First-principles data

r2SCAN run on SrAu2O4 in I41/a finished: mean atomic volume = 14.0 Å^3/atom; vs experimental value: volume 13.88 Å³/atom (diffraction)
r2SCAN run on CaAgAu2 in No. 123 finished: free-carrier plasma frequency = 5.92 eV, root-mean-square Fermi velocity = 10.2 ×10⁵ m/s, electrical resistivity times electron MFP = 15.0 ×10⁻¹⁶ Ω m², minimum plasma energy ħω_p = 5.74 eV, largest principal plasma frequency = 6.26 eV, best-axis ρλ = 13.5 ×10⁻¹⁶ Ω m²
r²SCAN+U run on MnMoO3(SeO3)·H2O in P-1 finished: density of states effective mass for electrons = 5.1 m_e, effective conduction band density of states (300 K) = 2.9e+20 cm^-3, energy of the next same-spin conduction band above the lowest conduction band = 0.17 eV, spin splitting between the conduction band edges = 0.08 eV, hole effective mass = 8.0 m_e, hole DOS effective mass = 4.5 m_e
r²SCAN with spin–orbit coupling run on Cs2K3TlBr6 in C2/m finished: valence-band spin splitting Δv = 0.00 meV, valence-band spin-splitting coefficient α = 0.00 eV Å, spin splitting of the conduction band = 0.00 meV, k-linear conduction-band spin-splitting coefficient = 0.00 eV Å
HSE06 run on C10H12O14Y2 in No. 2 finished: calculated smallest valence-to-conduction band separation at the same k-point = 5.49 eV, calculated band gap with SOC = 5.49 eV
r2SCAN run on Mg16TiAl12 in No. 217 finished: n(Ti 3d) per atom summed over filled states = 3.0, DOS-weighted average of E − EF over occupied Ti 3d states = -1.37 eV, n(Al 3p) per atom summed over filled states = 3.0, DOS-weighted average of E − EF over occupied Al 3p states = -3.33 eV
r2SCAN run on Tc5Si3 in No. 140 (remark: metallic, and in good metals electrons carry most of the heat) finished: electronic contribution to the thermal conductivity at room temperature (Wiedemann–Franz law) = 5.0 W/mK, Pugh ratio (K/G) = 2.50, P-wave velocity VP = 6.94 km/s, shear wave velocity = 3.54 km/s, mean acoustic wave velocity = 3.97 km/s, Debye characteristic temperature = 499 K, minimum lattice thermal conductivity = 1.4 W/mK
HSE06 run on KLi2BN2 in No. 139 finished: calculated electronic band gap = 4.43 eV
r²SCAN+rVV10 run on FrLaMnSe3 in Cmcm finished: E_form = -1.69 eV per atom
r²SCAN+rVV10 run on Tl2PuSe3 in No. 12 finished: net spin moment = 0.00 μB/atom
r²SCAN+rVV10 run on NbNiTeSe in No. 53 finished: Re(ε) at 633 nm = 9.2, imaginary part of the dielectric function at 633 nm = 15
r2SCAN run on Rh2ZrAl in No. 139 finished: density of states at the Fermi energy = 0.29 per eV per atom
r²SCAN+rVV10 run on C14H16Ag2F6N6O8S2 in No. 12 finished: distance between the nearest oxygen and hydrogen atoms = 0.97 Å, distance between the nearest carbon and hydrogen atoms = 1.08 Å, distance between the nearest carbon and nitrogen atoms = 1.33 Å, distance between the nearest carbon and fluorine atoms = 1.34 Å, distance between the nearest oxygen and sulfur atoms = 1.45 Å, distance between the nearest silver and nitrogen atoms = 2.20 Å
r²SCAN+rVV10 run on BaTa2Se6 in No. 162 finished: bulk modulus B = 39 GPa
r²SCAN with spin–orbit coupling run on Ag6W3O8(TeO3)4 in C2/c finished: valence-band spin splitting Δv = 0.00 meV, valence-band spin-splitting coefficient α = 0.00 eV Å, spin splitting of the conduction band = 0.00 meV, k-linear conduction-band spin-splitting coefficient = 0.00 eV Å
r²SCAN+rVV10 run on RbTlGeOSe2 in C2/m finished: n(Rb 4p) per atom summed over filled states = 6.0, VBM-referenced center of mass of the occupied Rb 4p partial DOS = -10.62 eV, n(Tl 6s) per atom summed over filled states = 1.9, VBM-referenced center of mass of the occupied Tl 6s partial DOS = -4.32 eV, n(Tl 6p) per atom summed over filled states = 0.9, VBM-referenced center of mass of the occupied Tl 6p partial DOS = -1.88 eV
r2SCAN run on Pt2Au in No. 164 finished: Fermi-level DOS including spin-orbit effects = 1.04 per eV per atom
r²SCAN+rVV10 run on chromium trioxide in No. 62 finished: energy separation ΔE to the next valence band = 0.00 eV
r2SCAN run on Ca3PdAg2 in No. 123 finished: average Ca Bader charge = 1.34 e, average Pd Bader charge = -1.50 e, average Ag Bader charge = -1.25 e
r2SCAN run on Pd3Ag3Au2 in No. 47 finished: E_form = -0.11 eV per atom
r2SCAN run on Sr2CaAg in P4mm finished: mean atomic volume = 39.1 Å^3/atom
r2SCAN run on MgGa in No. 51 finished: n(Ga 4s) per atom summed over filled states = 1.5, DOS-weighted average of E − EF over occupied Ga 4s states = -5.98 eV, n(Ga 4p) per atom summed over filled states = 2.8, DOS-weighted average of E − EF over occupied Ga 4p states = -3.13 eV
r2SCAN run on La2Zn2Ga in No. 12 finished: density of states at the Fermi energy = 0.70 per eV per atom
r2SCAN run on ordered Ba0.5Sr0.5Al2 in No. 216 finished: interband ε2 at 0.5 eV = 63, interband ε2 at 0.75 eV = 55, interband ε2 at 1 eV = 30, interband ε2 at 1.25 eV = 28, interband ε2 at 1.5 eV = 28, interband ε2 at 2 eV = 17
r²SCAN+rVV10 run on FeO(O2)(SO4) in No. 2 finished: elastic modulus c11 = 65.7 GPa, elastic modulus c12 = 5.5 GPa, elastic modulus c13 = 6.2 GPa, elastic modulus c22 = 91.9 GPa, elastic modulus c23 = 5.3 GPa, elastic modulus c33 = 19.6 GPa
r2SCAN run on YPdGa2Al in I-4m2 finished: free-carrier plasma frequency = 4.72 eV, root-mean-square Fermi velocity = 6.30 ×10⁵ m/s, electrical resistivity times electron MFP = 15.0 ×10⁻¹⁶ Ω m², minimum plasma energy ħω_p = 4.65 eV, largest principal plasma frequency = 4.76 eV, best-axis ρλ = 13.4 ×10⁻¹⁶ Ω m²
r2SCAN run on Sc4NiPt3 in No. 47 finished: electric field gradient (EFG) Vzz at nickel nuclei = 0.67 ×10²¹ V/m², EFG asymmetry (Ni) = 0.34, magnitude of the Ni quadrupole coupling constant = 2.64 MHz, highest Ni NQR frequency = 1.35 MHz
r2SCAN run on YZn4Ga2 in No. 65 finished: electric field gradient (EFG) Vzz at yttrium nuclei = 3.99 ×10²¹ V/m², EFG asymmetry (Y) = 0.15, electric field gradient (EFG) Vzz at gallium nuclei = 2.36 ×10²¹ V/m², EFG asymmetry (Ga) = 0.28, magnitude of the Ga quadrupole coupling constant = 9.75 MHz, highest Ga NQR frequency = 4.94 MHz
r2SCAN run on EuBi2S4 in No. 62 finished: shear modulus of elasticity = 28.3 GPa, modulus of elasticity in tension = 73.0 GPa, Poisson ratio (ν) = 0.29, volumetric mass density = 6.69 g/cc, bulk modulus = 57.6 GPa, elastic anisotropy (universal index) = 0.12
r2SCAN run on LaNi2GeAs in P4/nmm finished: interband ε2 at 3 eV = 10, interband ε2 at 5 eV = 8.3
r²SCAN with spin–orbit coupling run on Sc2CF2 in No. 164 finished: valence-band spin splitting Δv = 0.00 meV, valence-band spin-splitting coefficient α = 0.00 eV Å, spin splitting of the conduction band = 0.00 meV, k-linear conduction-band spin-splitting coefficient = 0.00 eV Å
r2SCAN run on Ga5As3Se3 in No. 25 finished: r2SCAN band gap without spin-orbit coupling = 0.97 eV; vs experimental value: Ga2.5As1.5Se1.5 (alloy, sphalerite, F-43m): band gap 1.6 eV (conductivity and Hall vs temperature)